Calculated properties

GdTa2B6 (P6/mmm) by PBE → largest atomic moment 6.77 μB, magnetisation 0.00 T, size of the spin polarisation at Fermi level 0.0 %, lead of parallel spins over the best other order -2 meV per magnetic atom
AgCrF7 (Imma) by r2SCAN+U → largest atomic moment 0.91 μB, magnetisation 0.00 T, lead of parallel spins over the best other order -32 meV per magnetic atom
NiMoO4 (Cmcm) by r2SCAN+U → largest atomic moment 1.70 μB, magnetisation 0.00 T, lead of parallel spins over the best other order -3 meV per magnetic atom [observed: NiMoO4 (C2/m): ordered moment 1.62 μB (for Ni, 1.5 K, neutron powder diffraction)]
MnInBr3 (Pnma) by r2SCAN+U → largest atomic moment 4.54 μB, magnetisation 0.00 T, lead of parallel spins over the best other order -1 meV per magnetic atom
YMnBe (P63/mmc) by r2SCAN → largest atomic moment 3.91 μB, magnetisation 0.78 T, size of the spin polarisation at Fermi level 31 %, lead of parallel spins over the best other order 79 meV per magnetic atom
FePdF5 (C2/c) by r2SCAN → largest atomic moment 3.92 μB, magnetisation 0.00 T
Mg8Mn2Ge5 (I4/m) by r2SCAN+rVV10 → largest atomic moment 4.11 μB, magnetisation 0.00 T, lead of parallel spins over the best other order -180 meV per magnetic atom
CuMoO4-III by r2SCAN → largest atomic moment 0.66 μB, magnetisation 0.00 T, lead of parallel spins over the best other order -18.8 meV per magnetic atom
NaFeSiF7 (Imma) by r2SCAN → largest atomic moment 3.36 μB, magnetisation 0.00 T, lead of parallel spins over the best other order -28 meV per magnetic atom
Fe2CoRh (F-43m) by PBE → largest atomic moment 2.85 μB, magnetisation 1.95 T, size of the spin polarisation at Fermi level 74 %, lead of parallel spins over the best other order 118 meV per magnetic atom
MnVO4 (C2/c) by r2SCAN+U → largest atomic moment 3.33 μB, magnetisation 0.00 T, lead of parallel spins over the best other order -2 meV per magnetic atom
Sr2Mn2O5 (Pbam) by r2SCAN → largest atomic moment 3.06 μB, magnetisation 0.00 T, lead of parallel spins over the best other order -82 meV per magnetic atom [observed: ordered moment 3.44 μB (for Mn, 20 K, neutron powder diffraction)]